Relaxed structures from a DFT study of Cr on Ga's site in Ga2O3 (C2/m)

They can include metastable forms and reference structures, such as a clean host or a free molecule. Learned potentials proposed many of the starting structures, and made any amorphous part.

A periodic cell (CrGa31O48, net moment 3 μB), relaxed in HSE06:
80
Lattice="7.5168 1.5199 -5.6385 -6.1282 7.5993 -0.0024 4.7396 7.5993 5.6432" pbc="T T T"
O 3.432 6.09 -5.279
Ga 5.324 3.05 -4.594
Ga 5.324 6.086 -4.589
O 7.234 3.048 -4.261
O 1.105 7.61 -4.264
Ga 8.222 4.568 -3.972
Ga 2.094 6.09 -3.975
Ga 2.095 9.129 -3.973
O 4.975 1.529 -3.436
O 4.975 4.567 -3.434
O 4.983 7.613 -3.443
O 2.553 3.05 -2.201
O 2.552 6.089 -2.201
O 8.685 7.606 -2.194
O 2.551 9.127 -2.198
O 2.554 12.168 -2.2
Ga 5.435 4.57 -1.66
Ga -0.692 6.086 -1.666
Ga 5.436 7.609 -1.669
Ga -0.692 9.129 -1.666
Ga 5.436 10.644 -1.67
O 0.295 4.568 -1.374
O 6.424 6.089 -1.373
O 0.292 7.608 -1.369
O 6.423 9.127 -1.364
O 0.295 10.648 -1.372
O 6.423 12.165 -1.374
Ga 2.198 1.533 -1.047
Ga 2.206 4.57 -1.042
Ga 8.334 6.088 -1.039
Ga 2.205 7.607 -1.04
Ga 8.333 9.128 -1.04
Ga 2.207 10.648 -1.042
O 4.097 4.568 -0.357
O -2.032 6.085 -0.362
O 4.099 7.609 -0.362
O -2.032 9.129 -0.362
O 10.224 9.129 -0.355
O 4.101 10.646 -0.362
O 4.098 13.686 -0.356
O 2.044 3.047 0.364
O 2.043 6.087 0.363
O -4.091 7.608 0.357
O 8.172 7.608 0.369
O 2.042 9.129 0.363
O 8.172 10.648 0.367
O 2.042 12.167 0.363
Ga 3.936 6.09 1.046
Cr -2.198 7.606 0.992
Ga 3.936 9.128 1.045
Ga -2.193 10.649 1.049
Ga 3.936 12.166 1.045
Ga 3.935 15.207 1.047
O -0.28 4.57 1.375
O 5.846 6.088 1.378
O -0.28 7.608 1.39
O 5.845 9.129 1.382
O -0.281 10.646 1.375
O 5.846 12.17 1.378
Ga 0.707 6.09 1.67
Ga 6.832 7.609 1.669
Ga 0.707 9.125 1.67
Ga 6.833 10.649 1.667
Ga 0.705 12.167 1.665
O 3.586 4.57 2.205
O 3.588 7.608 2.203
O -2.534 9.121 2.194
O 3.588 10.648 2.203
O 3.588 13.686 2.204
O 1.168 9.129 3.444
O 1.164 12.165 3.441
O 1.162 15.208 3.443
Ga 4.043 7.607 3.978
Ga 4.044 10.648 3.978
Ga -2.084 12.164 3.977
O 5.03 9.128 4.269
O -1.098 13.685 4.266
Ga 0.816 10.646 4.6
Ga 0.809 13.683 4.594
O 2.71 10.65 5.283

A periodic cell (CrGa31O48, charge -1), relaxed in HSE06:
80
Lattice="7.5168 1.5199 -5.6385 -6.1282 7.5993 -0.0024 4.7396 7.5993 5.6432" pbc="T T T"
O 3.397 6.05 -5.277
Ga 5.321 3.034 -4.588
Ga 5.309 6.082 -4.579
O 7.233 3.035 -4.251
O 1.099 7.6 -4.258
Ga 8.219 4.559 -3.964
Ga 2.081 6.077 -3.967
Ga 2.11 9.116 -3.979
O 4.973 1.517 -3.43
O 4.969 4.538 -3.426
O 4.916 7.518 -3.412
O 2.525 3.049 -2.206
O 2.516 6.078 -2.19
O 8.671 7.596 -2.182
O 2.527 9.115 -2.192
O 2.533 12.162 -2.187
Ga 5.426 4.565 -1.653
Ga 5.411 7.595 -1.681
Ga 5.414 10.638 -1.686
Ga -0.728 6.073 -1.645
Ga -0.719 9.132 -1.646
O 0.279 4.559 -1.375
O 0.263 7.601 -1.373
O 6.401 9.116 -1.355
O 0.292 10.645 -1.37
O 6.411 12.154 -1.353
O 6.416 6.081 -1.345
Ga 2.207 1.521 -1.032
Ga 2.187 4.557 -1.033
Ga 8.323 6.081 -1.03
Ga 2.179 7.598 -1.032
Ga 8.314 9.119 -1.036
Ga 2.197 10.639 -1.037
O 4.084 4.586 -0.359
O -2.06 5.973 -0.373
O 4.081 7.605 -0.352
O 10.218 9.114 -0.352
O -2.058 9.226 -0.379
O 4.087 10.638 -0.351
O 4.091 13.679 -0.354
O -4.14 7.597 0.309
O 2.01 3.062 0.356
O 2.028 6.084 0.367
O 8.165 7.6 0.377
O 2.033 9.128 0.367
O 8.159 10.626 0.376
O 2.036 12.164 0.375
Ga 3.923 6.085 1.044
Cr -2.214 7.599 0.998
Ga 3.922 9.12 1.047
Ga -2.208 10.637 1.052
Ga 3.924 12.157 1.052
Ga 3.93 15.198 1.056
O -0.285 4.555 1.394
O 5.837 6.085 1.384
O -0.256 7.602 1.396
O 5.832 9.117 1.383
O -0.283 10.645 1.381
O 5.827 12.158 1.385
Ga 0.688 6.083 1.677
Ga 6.825 7.602 1.676
Ga 0.69 9.118 1.677
Ga 6.817 10.639 1.668
Ga 0.694 12.162 1.673
O 3.58 4.58 2.208
O 3.581 7.603 2.211
O -2.6 9.202 2.222
O 3.578 10.639 2.212
O 3.582 13.678 2.209
O 1.143 12.151 3.442
O 1.175 15.199 3.438
O 1.152 9.123 3.455
Ga 4.043 7.597 3.987
Ga 4.034 10.637 3.99
Ga -2.087 12.152 3.977
O 5.025 9.12 4.263
O -1.103 13.674 4.261
Ga 0.803 10.64 4.612
Ga 0.816 13.678 4.614
O 2.698 10.611 5.289

A periodic cell (CrGa31O48, charge -1, net moment 4 μB), relaxed in HSE06:
80
Lattice="7.5168 1.5199 -5.6385 -6.1282 7.5993 -0.0024 4.7396 7.5993 5.6432" pbc="T T T"
O 3.403 6.045 -5.279
Ga 5.322 3.023 -4.598
Ga 5.308 6.06 -4.577
O 7.238 3.033 -4.258
O 1.103 7.598 -4.262
Ga 8.224 4.555 -3.962
Ga 2.088 6.076 -3.968
Ga 2.108 9.114 -3.979
O 4.984 1.51 -3.444
O 4.975 4.513 -3.429
O 4.869 7.421 -3.357
O 2.511 3.057 -2.217
O 2.495 6.079 -2.185
O 8.673 7.592 -2.18
O 2.528 9.114 -2.193
O 2.532 12.167 -2.187
Ga 5.43 4.562 -1.656
Ga -0.719 6.069 -1.657
Ga 5.411 7.576 -1.654
Ga -0.71 9.14 -1.664
Ga 5.415 10.654 -1.668
O 0.283 4.556 -1.375
O 0.256 7.604 -1.356
O 6.392 9.116 -1.371
O 0.305 10.647 -1.376
O 6.424 6.071 -1.324
O 6.42 12.162 -1.341
Ga 2.212 1.529 -1.043
Ga 2.186 4.558 -1.035
Ga 8.327 6.078 -1.028
Ga 2.176 7.599 -1.031
Ga 8.311 9.119 -1.043
Ga 2.204 10.642 -1.04
O 4.084 4.601 -0.363
O -2.06 5.932 -0.409
O 10.219 9.109 -0.361
O -2.059 9.284 -0.431
O 4.094 13.677 -0.362
O 4.075 7.609 -0.34
O 4.086 10.64 -0.344
O -4.125 7.598 0.323
O 2.012 3.069 0.353
O 2.025 6.085 0.37
O 8.166 7.603 0.373
O 2.032 9.131 0.367
O 8.156 10.62 0.368
O 2.04 12.164 0.378
Ga 3.919 6.097 1.045
Cr -2.213 7.597 1.049
Ga -2.211 10.656 1.045
Ga 3.934 15.195 1.046
Ga 3.919 9.123 1.051
Ga 3.922 12.157 1.053
O -0.287 4.551 1.394
O 5.835 6.093 1.384
O -0.255 7.6 1.431
O 5.832 9.117 1.378
O -0.288 10.645 1.371
O 5.826 12.161 1.378
Ga 0.694 6.076 1.681
Ga 6.83 7.604 1.675
Ga 0.694 9.124 1.676
Ga 6.814 10.642 1.659
Ga 0.688 12.164 1.662
O 3.584 4.597 2.203
O 3.576 7.611 2.216
O 3.578 10.64 2.218
O 3.59 13.68 2.201
O -2.637 9.279 2.261
O 1.131 12.145 3.43
O 1.174 15.199 3.437
O 1.152 9.125 3.453
Ga 4.047 7.597 3.986
Ga 4.037 10.637 3.994
Ga -2.082 12.154 3.97
O 5.031 9.119 4.264
O -1.096 13.675 4.264
Ga 0.807 10.641 4.609
Ga 0.823 13.671 4.605
O 2.698 10.6 5.29

A periodic cell (CrGa31O48, charge +3, net moment 2 μB), relaxed in HSE06 with forces of up to 0.22 eV/Å left:
80
Lattice="7.5168 1.5199 -5.6385 -6.1282 7.5993 -0.0024 4.7396 7.5993 5.6432" pbc="T T T"
O 3.487 6.108 -5.28
Ga 5.372 5.977 -4.726
Ga 5.3 3.01 -4.593
O 1.172 7.603 -4.529
O 7.231 3.035 -4.296
Ga 8.219 4.555 -3.983
Ga 2.138 6.03 -4.017
Ga 2.113 9.159 -3.976
O 4.973 4.567 -3.483
O 5.006 1.487 -3.439
O 5.046 7.78 -3.425
O 2.574 3.047 -2.214
O 2.553 6.124 -2.247
O 8.627 7.605 -2.22
O 2.541 9.123 -2.218
O 2.551 12.153 -2.214
Ga 5.419 4.561 -1.709
Ga -0.656 6.086 -1.66
Ga -0.693 9.115 -1.655
Ga 5.366 13.639 -1.657
Ga 5.44 7.613 -1.543
Ga 5.434 10.619 -1.539
O 0.317 4.561 -1.363
O 6.39 6.083 -1.402
O 0.316 7.609 -1.408
O 0.269 10.646 -1.373
O 6.399 12.15 -1.403
O 6.426 9.118 -1.344
Ga 2.231 1.551 -1.066
Ga 2.214 4.593 -1.101
Ga 8.299 6.067 -1.057
Ga 2.202 7.618 -1.045
Ga 8.326 9.109 -1.046
Ga 2.176 10.655 -1.045
O 4.077 4.588 -0.394
O 10.189 9.109 -0.354
O 4.05 13.682 -0.364
O -1.988 6.084 -0.317
O 4.064 7.611 -0.33
O -2.023 9.098 -0.314
O 4.052 10.634 -0.342
O 8.166 10.647 0.343
O 2.073 3.005 0.386
O 2.028 6.098 0.351
O 8.122 7.588 0.364
O 2.016 9.104 0.362
O 2.014 12.157 0.362
O -3.95 7.586 0.457
Ga -2.182 10.732 0.929
Ga 3.839 15.185 1.017
Ga 3.908 6.106 1.068
Ga 3.908 9.125 1.09
Ga 3.906 12.158 1.063
Cr -2.189 7.598 1.161
O -0.399 7.592 1.287
O 5.843 12.155 1.346
O -0.302 4.558 1.373
O 5.801 6.082 1.428
O 5.824 9.12 1.394
O -0.336 10.631 1.382
Ga 0.717 6.049 1.647
Ga 0.692 9.143 1.635
Ga 0.671 12.163 1.647
Ga 6.799 7.598 1.687
Ga 6.828 10.631 1.652
O 3.584 4.564 2.205
O -2.477 8.929 2.218
O 3.571 10.645 2.214
O 3.626 13.695 2.208
O 3.588 7.593 2.251
O 1.113 9.083 3.397
O 1.111 12.155 3.434
O 1.113 15.173 3.481
Ga 4.014 7.641 4.016
Ga 4.087 10.637 3.963
O 5.061 9.112 4.304
Ga 0.813 10.598 4.547
O -1.14 13.671 4.519
Ga 0.905 13.642 4.604
O 2.707 10.614 5.224

A periodic cell (CrGa31O48, charge -1, net moment 4 μB), relaxed in HSE06 with forces of up to 0.11 eV/Å left:
80
Lattice="7.5168 1.5199 -5.6385 -6.1282 7.5993 -0.0024 4.7396 7.5993 5.6432" pbc="T T T"
O 3.423 6.078 -5.284
Ga 5.315 3.039 -4.595
Ga 5.314 6.078 -4.594
O 7.226 3.038 -4.261
O 1.099 7.6 -4.263
Ga 8.218 4.559 -3.975
Ga 2.09 6.079 -3.977
Ga 2.093 9.119 -3.972
O 4.964 1.519 -3.437
O 4.966 4.56 -3.437
O 4.974 7.607 -3.445
O 2.551 3.04 -2.204
O 2.552 6.079 -2.203
O 8.683 7.599 -2.199
O 2.551 9.118 -2.198
O 2.552 12.158 -2.202
Ga 5.426 4.56 -1.661
Ga -0.698 6.076 -1.667
Ga 5.427 7.603 -1.67
Ga -0.698 9.118 -1.667
Ga 5.426 10.631 -1.67
O 0.292 4.556 -1.376
O 6.419 6.081 -1.38
O 0.292 7.597 -1.374
O 6.422 9.117 -1.366
O 0.29 10.639 -1.377
O 6.418 12.153 -1.38
Ga 2.198 1.523 -1.05
Ga 2.203 4.559 -1.045
Ga 8.331 6.08 -1.043
Ga 2.204 7.597 -1.043
Ga 8.331 9.118 -1.041
Ga 2.202 10.638 -1.043
O 4.092 4.558 -0.355
O -2.035 6.073 -0.364
O 4.094 7.597 -0.359
O -2.035 9.121 -0.364
O 10.222 9.118 -0.353
O 4.094 10.636 -0.36
O 4.094 13.678 -0.355
O 2.035 3.037 0.358
O 2.033 6.078 0.359
O -4.101 7.597 0.355
O 8.164 7.597 0.361
O 2.033 9.116 0.359
O 8.164 10.639 0.36
O 2.035 12.157 0.356
Ga 3.926 6.077 1.046
Cr -2.203 7.597 0.986
Ga 3.927 9.118 1.045
Ga -2.203 10.636 1.046
Ga 3.927 12.157 1.044
Ga 3.926 15.198 1.046
O -0.292 4.557 1.375
O 5.837 6.076 1.378
O -0.285 7.597 1.391
O 5.837 9.118 1.383
O -0.293 10.639 1.375
O 5.837 12.159 1.378
Ga 0.7 6.076 1.666
Ga 6.829 7.597 1.665
Ga 0.699 9.119 1.666
Ga 6.829 10.639 1.664
Ga 0.703 12.157 1.663
O 3.578 4.556 2.204
O 3.578 7.597 2.201
O -2.542 9.107 2.194
O 3.58 10.638 2.202
O 3.579 13.677 2.203
O 1.166 9.117 3.438
O 1.163 12.154 3.438
O 1.159 15.197 3.44
Ga 4.035 7.596 3.977
Ga 4.037 10.636 3.977
Ga -2.09 12.155 3.977
O 5.029 9.116 4.268
O -1.099 13.676 4.264
Ga 0.813 10.634 4.596
Ga 0.81 13.672 4.591
O 2.705 10.638 5.285

A periodic cell (CrGa31O48, charge +3), relaxed in DD-RSH-CAM with forces of up to 0.19 eV/Å left:
80
Lattice="7.5168 1.5199 -5.6385 -6.1282 7.5993 -0.0024 4.7396 7.5993 5.6432" pbc="T T T"
O 3.472 6.099 -5.284
Ga 5.368 5.909 -4.837
Ga 5.309 2.976 -4.616
O 7.234 3.035 -4.298
O 1.112 7.6 -4.307
Ga 8.213 4.555 -3.981
Ga 2.089 6.075 -4.02
Ga 2.005 9.116 -3.904
O 5.007 4.551 -3.533
O 4.99 1.498 -3.439
O 5.053 7.864 -3.396
O 2.541 3.078 -2.211
O 2.532 6.142 -2.237
O 8.594 7.596 -2.24
O 2.527 9.137 -2.172
O 2.519 12.142 -2.211
Ga 5.425 4.558 -1.762
Ga -0.694 6.086 -1.658
Ga -0.718 9.11 -1.657
O 0.302 4.574 -1.353
O 6.418 6.062 -1.438
O 0.267 7.606 -1.352
O 6.437 9.108 -1.354
O 0.245 10.642 -1.378
O 6.412 12.16 -1.428
Ga 5.511 7.581 -1.336
Ga 5.506 10.635 -1.346
Ga 2.25 1.576 -1.074
Ga 2.198 4.636 -1.115
Ga 8.35 6.064 -1.053
Ga 8.385 9.089 -1.052
Ga 2.166 7.622 -1.036
Ga 2.154 10.655 -1.026
O 4.074 4.628 -0.458
O 10.23 9.107 -0.372
O 4.086 13.674 -0.387
O -2.046 6.051 -0.336
O 4.046 7.622 -0.3
O -2.053 9.119 -0.315
O 4.045 10.625 -0.312
O 8.169 10.635 0.32
O 2.084 3.01 0.408
O 2.014 6.111 0.372
O 8.163 7.588 0.357
O 1.993 9.11 0.382
O 2.024 12.152 0.354
O -3.916 7.591 0.562
Ga -2.167 10.823 0.834
Ga 3.927 15.176 1.04
Ga 3.898 6.145 1.103
Ga 3.891 9.134 1.121
Ga 3.911 12.17 1.074
O -0.332 4.547 1.349
O 5.837 6.116 1.338
Cr -2.296 7.593 1.286
O -0.473 7.583 1.29
O 5.855 12.15 1.325
O 5.857 9.121 1.362
O -0.362 10.638 1.353
Ga 0.66 6.053 1.629
Ga 0.628 9.126 1.611
Ga 0.658 12.169 1.615
Ga 6.853 7.609 1.704
Ga 6.851 10.642 1.653
O 3.624 4.578 2.165
O 3.625 10.65 2.219
O 3.614 13.679 2.208
O 3.613 7.627 2.261
O -2.465 8.832 2.25
O 1.049 9.057 3.372
O 1.115 12.114 3.389
O 1.14 15.191 3.501
Ga 4.102 7.598 4.022
Ga 4.129 10.622 3.958
Ga -2.091 12.173 3.953
O 5.098 9.108 4.314
O -1.063 13.664 4.285
Ga 0.821 10.579 4.507
Ga 0.844 13.599 4.539
O 2.708 10.575 5.164

A periodic cell (CrGa31O48, charge +3), relaxed in DD-RSH-CAM with forces of up to 0.16 eV/Å left:
80
Lattice="7.5168 1.5199 -5.6385 -6.1282 7.5993 -0.0024 4.7396 7.5993 5.6432" pbc="T T T"
O 3.478 6.142 -5.265
Ga 5.337 5.924 -4.715
Ga 5.303 2.987 -4.611
O 7.213 3.032 -4.28
O 1.094 7.606 -4.279
Ga 8.193 4.547 -3.98
Ga 2.075 6.088 -4.009
Ga 2.033 9.12 -3.935
O 4.99 4.531 -3.478
O 4.975 1.494 -3.448
O 5.109 7.638 -3.427
O 2.525 3.06 -2.198
O 2.545 6.131 -2.23
O 8.608 7.591 -2.211
O 2.558 9.135 -2.188
O 2.53 12.141 -2.214
Ga 5.428 4.547 -1.707
Ga -0.64 6.086 -1.7
Ga -0.663 9.111 -1.707
Ga 5.48 7.583 -1.45
Ga 5.466 10.633 -1.467
O 6.414 6.057 -1.401
O 6.424 9.112 -1.386
O 0.268 10.635 -1.368
O 6.405 12.161 -1.398
O 0.306 4.568 -1.346
O 0.298 7.607 -1.335
Ga 2.166 1.57 -1.072
Ga 2.212 4.617 -1.105
Ga 8.332 6.06 -1.037
Ga 2.202 7.622 -1.034
Ga 8.348 9.096 -1.034
Ga 2.176 10.65 -1.028
O 4.072 4.578 -0.413
O -2.005 6.15 -0.367
O -2.019 9.046 -0.366
O 10.203 9.112 -0.365
O 4.071 13.667 -0.371
O 4.065 7.606 -0.323
O 4.061 10.627 -0.33
O 8.165 10.647 0.342
O 2.083 2.97 0.409
O 2.03 6.094 0.371
O 8.153 7.59 0.369
O 2.02 9.112 0.379
O 2.022 12.143 0.363
O -3.974 7.601 0.55
Cr -2.141 7.594 0.822
Ga -2.193 10.793 0.941
Ga 3.919 15.181 1.026
Ga 3.916 6.132 1.091
Ga 3.918 9.136 1.104
Ga 3.918 12.168 1.06
O -0.325 4.56 1.361
O 5.833 6.095 1.367
O -0.41 7.59 1.362
O 5.852 9.123 1.372
O -0.345 10.619 1.366
O 5.851 12.163 1.352
Ga 0.697 9.139 1.646
Ga 0.666 12.16 1.636
Ga 0.712 6.041 1.658
Ga 6.831 7.603 1.697
Ga 6.834 10.647 1.657
O 3.599 4.584 2.194
O 3.602 7.623 2.238
O -2.403 9.044 2.19
O 3.613 10.655 2.214
O 3.606 13.681 2.201
O 1.084 9.08 3.41
O 1.107 12.132 3.42
O 1.081 15.194 3.507
Ga 4.049 7.603 4.006
Ga 4.078 10.644 3.968
Ga -2.109 12.164 3.975
O 5.029 9.12 4.312
O -1.117 13.671 4.298
Ga 0.808 10.595 4.547
Ga 0.766 13.618 4.548
O 2.691 10.627 5.217

A periodic cell (CrGa31O48, charge +2, net moment 1 μB), relaxed in DD-RSH-CAM with forces of up to 0.12 eV/Å left:
80
Lattice="7.5168 1.5199 -5.6385 -6.1282 7.5993 -0.0024 4.7396 7.5993 5.6432" pbc="T T T"
O 3.457 6.112 -5.258
Ga 5.35 5.956 -4.746
Ga 5.304 3.001 -4.606
O 7.211 3.05 -4.282
O 1.083 7.591 -4.283
Ga 8.191 4.566 -3.979
Ga 2.064 6.073 -4.004
Ga 2.024 9.119 -3.981
O 5 4.555 -3.486
O 4.982 1.507 -3.439
O 5.085 7.659 -3.388
O 2.507 3.05 -2.187
O 2.526 6.115 -2.226
O 8.646 7.581 -2.203
O 2.546 9.125 -2.22
O 2.527 12.137 -2.212
Ga 5.44 4.555 -1.718
Ga -0.686 6.084 -1.67
Ga -0.7 9.115 -1.675
O 0.287 4.567 -1.352
O 6.43 6.063 -1.401
O 0.275 7.605 -1.355
Ga 5.494 7.588 -1.445
O 6.445 9.113 -1.366
O 0.268 10.635 -1.375
Ga 5.485 10.636 -1.448
O 6.414 12.166 -1.387
Ga 2.192 4.601 -1.077
Ga 2.177 1.531 -1.043
Ga 8.348 6.06 -1.039
Ga 2.181 7.614 -1.046
Ga 8.369 9.102 -1.046
Ga 2.176 10.636 -1.037
O 4.089 4.588 -0.422
O 10.214 9.114 -0.362
O 4.082 13.659 -0.372
O -2.038 6.08 -0.349
O 4.068 7.61 -0.333
O -2.041 9.117 -0.345
O 4.064 10.627 -0.336
O 2.064 3.016 0.403
O 2.047 6.08 0.36
O -4.077 7.598 0.421
O 8.165 7.589 0.367
O 2.032 9.116 0.359
O 8.166 10.646 0.354
O 2.027 12.143 0.365
Cr -2.194 7.597 0.931
Ga -2.171 10.77 0.899
Ga 3.918 15.183 1.042
Ga 3.919 6.113 1.072
Ga 3.91 9.126 1.091
Ga 3.913 12.163 1.062
O 5.84 6.094 1.349
O -0.317 4.578 1.377
O -0.305 7.589 1.387
O 5.848 9.116 1.358
O -0.327 10.618 1.376
O 5.843 12.145 1.354
Ga 0.697 9.112 1.646
Ga 0.671 12.158 1.648
Ga 0.714 6.078 1.657
Ga 6.838 7.601 1.686
Ga 6.836 10.634 1.671
O 3.623 4.566 2.177
O 3.596 7.611 2.225
O -2.433 9.05 2.248
O 3.606 10.644 2.209
O 3.604 13.673 2.207
O 1.113 9.102 3.423
O 1.101 12.153 3.432
O 1.119 15.197 3.47
Ga 4.05 7.598 3.996
Ga 4.077 10.636 3.963
Ga -2.103 12.162 3.962
O 5.031 9.115 4.286
O -1.115 13.671 4.273
Ga 0.811 10.616 4.556
Ga 0.778 13.661 4.585
O 2.698 10.62 5.221

A periodic cell (CrGa31O48, charge +1, net moment 2 μB), relaxed in DD-RSH-CAM with forces of up to 0.25 eV/Å left:
80
Lattice="7.5168 1.5199 -5.6385 -6.1282 7.5993 -0.0024 4.7396 7.5993 5.6432" pbc="T T T"
O 3.453 6.108 -5.264
Ga 5.328 3.045 -4.603
Ga 5.331 6.066 -4.619
O 7.242 3.042 -4.28
O 1.117 7.613 -4.278
Ga 8.208 4.566 -3.977
Ga 2.085 6.088 -3.983
Ga 2.084 9.128 -3.968
O 5.054 7.695 -3.466
O 5.01 1.528 -3.438
O 5.015 4.576 -3.445
O 2.527 3.049 -2.193
O 2.523 6.096 -2.203
O 8.621 7.615 -2.209
O 2.518 9.131 -2.195
O 2.513 12.166 -2.202
Ga 5.434 4.569 -1.662
Ga -0.676 6.089 -1.667
Ga -0.682 9.123 -1.667
Ga 5.447 7.62 -1.636
Ga 5.442 10.639 -1.635
O 0.289 4.568 -1.359
O 6.408 6.094 -1.386
O 0.289 7.608 -1.353
O 6.424 9.13 -1.366
O 0.276 10.646 -1.362
O 6.411 12.163 -1.381
Ga 2.19 1.54 -1.046
Ga 2.201 4.576 -1.044
Ga 8.322 6.088 -1.035
Ga 2.202 7.61 -1.04
Ga 8.33 9.125 -1.027
Ga 2.191 10.652 -1.035
O 4.084 4.567 -0.368
O 4.088 7.609 -0.372
O 10.213 9.129 -0.368
O 4.084 10.643 -0.37
O 4.083 13.69 -0.369
O -2.025 6.128 -0.336
O -2.028 9.083 -0.331
O 2.062 3.03 0.385
O 2.041 6.092 0.375
O -4.004 7.607 0.414
O 8.175 7.607 0.375
O 2.038 9.12 0.375
O 8.179 10.653 0.369
O 2.044 12.165 0.37
Ga 3.942 6.092 1.046
Cr -2.162 7.604 1.034
Ga 3.942 9.126 1.047
Ga -2.188 10.668 1.032
Ga 3.938 12.167 1.042
Ga 3.94 15.207 1.038
O -0.353 7.608 1.326
O -0.288 4.57 1.361
O 5.851 6.09 1.373
O 5.856 9.129 1.374
O -0.291 10.646 1.37
O 5.853 12.167 1.366
Ga 0.7 6.076 1.656
Ga 6.831 7.609 1.673
Ga 0.699 9.14 1.654
Ga 6.832 10.649 1.665
Ga 0.697 12.17 1.66
O 3.619 4.564 2.204
O 3.625 7.607 2.203
O -2.462 9.042 2.175
O 3.626 10.645 2.2
O 3.627 13.688 2.204
O 1.105 9.114 3.428
O 1.13 12.164 3.444
O 1.125 15.207 3.463
Ga 4.048 7.607 3.983
Ga 4.056 10.644 3.978
Ga -2.083 12.17 3.984
O 5.031 9.123 4.286
O -1.101 13.688 4.284
Ga 0.807 10.638 4.595
Ga 0.801 13.674 4.592
O 2.698 10.651 5.262

A periodic cell (CrGa31O48, net moment 3 μB), relaxed in DD-RSH-CAM:
80
Lattice="7.5168 1.5199 -5.6385 -6.1282 7.5993 -0.0024 4.7396 7.5993 5.6432" pbc="T T T"
O 3.439 6.09 -5.268
Ga 5.332 3.049 -4.601
Ga 5.331 6.084 -4.595
O 7.241 3.049 -4.27
O 1.112 7.609 -4.272
Ga 8.217 4.568 -3.976
Ga 2.089 6.09 -3.978
Ga 2.088 9.129 -3.977
O 5.015 1.529 -3.44
O 5.016 4.566 -3.437
O 5.024 7.609 -3.444
O 2.512 3.05 -2.198
O 2.51 6.089 -2.196
O 8.644 7.605 -2.19
O 2.508 9.127 -2.196
O 2.512 12.168 -2.197
Ga 5.44 4.57 -1.657
Ga -0.686 6.085 -1.665
Ga 5.441 7.608 -1.664
Ga -0.686 9.131 -1.664
Ga 5.442 10.646 -1.665
O 0.288 4.568 -1.366
O 6.417 6.088 -1.364
O 0.283 7.608 -1.362
O 6.415 9.127 -1.357
O 0.288 10.649 -1.364
O 6.417 12.167 -1.364
Ga 2.189 1.533 -1.041
Ga 2.199 4.568 -1.035
Ga 8.326 6.087 -1.032
Ga 2.197 7.608 -1.033
Ga 8.325 9.127 -1.034
Ga 2.2 10.648 -1.036
O 4.09 4.568 -0.368
O -2.038 6.084 -0.374
O 4.091 7.608 -0.373
O -2.039 9.13 -0.373
O 10.216 9.129 -0.367
O 4.092 10.646 -0.371
O 4.09 13.686 -0.367
O 2.052 3.047 0.374
O 2.051 6.087 0.372
O -4.087 7.608 0.367
O 8.179 7.607 0.379
O 2.05 9.129 0.372
O 8.18 10.648 0.377
O 2.05 12.167 0.374
Ga 3.943 6.089 1.039
Cr -2.19 7.607 0.987
Ga 3.943 9.127 1.038
Ga -2.185 10.651 1.044
Ga 3.944 12.166 1.038
Ga 3.943 15.208 1.039
O -0.273 4.57 1.367
O 5.853 6.088 1.37
O -0.268 7.607 1.38
O 5.852 9.129 1.373
O -0.273 10.645 1.367
O 5.853 12.169 1.369
Ga 0.705 6.089 1.667
Ga 6.827 7.608 1.665
Ga 0.704 9.125 1.668
Ga 6.828 10.649 1.663
Ga 0.699 12.167 1.662
O 3.627 4.571 2.202
O 3.629 7.608 2.2
O -2.493 9.125 2.194
O 3.629 10.648 2.199
O 3.628 13.687 2.199
O 1.128 9.129 3.449
O 1.123 12.166 3.444
O 1.122 15.208 3.446
Ga 4.048 7.607 3.981
Ga 4.049 10.649 3.98
Ga -2.079 12.164 3.98
O 5.022 9.128 4.277
O -1.106 13.686 4.274
Ga 0.809 10.647 4.607
Ga 0.801 13.683 4.6
O 2.703 10.65 5.272

A periodic cell (CrGa31O48, charge -1), relaxed in DD-RSH-CAM with forces of up to 0.13 eV/Å left:
80
Lattice="7.5168 1.5199 -5.6385 -6.1282 7.5993 -0.0024 4.7396 7.5993 5.6432" pbc="T T T"
O 3.408 6.056 -5.262
Ga 5.326 3.038 -4.596
Ga 5.319 6.085 -4.584
O 7.237 3.039 -4.261
O 1.103 7.596 -4.267
Ga 8.213 4.56 -3.965
Ga 2.076 6.075 -3.968
Ga 2.094 9.117 -3.986
O 5.012 1.518 -3.44
O 5.009 4.539 -3.431
O 4.955 7.496 -3.395
O 2.485 3.051 -2.204
O 2.477 6.078 -2.186
O 8.639 7.592 -2.171
O 2.489 9.115 -2.194
O 2.497 12.161 -2.184
Ga 5.434 4.564 -1.654
Ga -0.718 6.069 -1.651
Ga 5.423 7.588 -1.666
Ga -0.713 9.136 -1.653
Ga 5.427 10.646 -1.671
O 0.275 4.557 -1.366
O 0.252 7.602 -1.361
O 0.288 10.644 -1.362
O 6.414 6.075 -1.329
O 6.396 9.117 -1.347
O 6.41 12.161 -1.335
Ga 2.191 1.524 -1.032
Ga 2.182 4.556 -1.027
Ga 8.319 6.077 -1.021
Ga 2.172 7.597 -1.028
Ga 8.31 9.12 -1.029
Ga 2.192 10.638 -1.033
O 4.08 4.584 -0.373
O -2.07 5.964 -0.401
O 4.073 7.605 -0.36
O 10.212 9.115 -0.363
O -2.071 9.231 -0.406
O 4.08 10.638 -0.359
O 4.085 13.676 -0.366
O -4.158 7.603 0.303
O 2.019 3.061 0.368
O 2.039 6.08 0.374
O 8.17 7.6 0.388
O 2.042 9.129 0.373
O 8.164 10.627 0.388
O 2.041 12.161 0.387
Ga 3.929 6.084 1.037
Cr -2.206 7.605 0.998
Ga 3.927 9.12 1.043
Ga -2.203 10.637 1.044
Ga 3.929 12.156 1.046
Ga 3.936 15.197 1.047
O -0.276 4.558 1.382
O 5.843 6.083 1.373
O -0.221 7.598 1.404
O 5.838 9.117 1.372
O -0.278 10.638 1.369
O 5.832 12.158 1.375
Ga 0.696 6.078 1.681
Ga 6.818 7.601 1.673
Ga 0.697 9.119 1.681
Ga 6.809 10.639 1.667
Ga 0.684 12.159 1.669
O 3.619 4.58 2.202
O 3.618 7.602 2.205
O -2.568 9.226 2.239
O 3.613 10.64 2.207
O 3.619 13.678 2.202
O 1.1 12.149 3.444
O 1.136 15.199 3.44
O 1.117 9.127 3.466
Ga 4.046 7.598 3.986
Ga 4.037 10.639 3.989
Ga -2.082 12.152 3.976
O 5.012 9.122 4.269
O -1.115 13.674 4.268
Ga 0.798 10.644 4.623
Ga 0.804 13.678 4.614
O 2.692 10.615 5.279
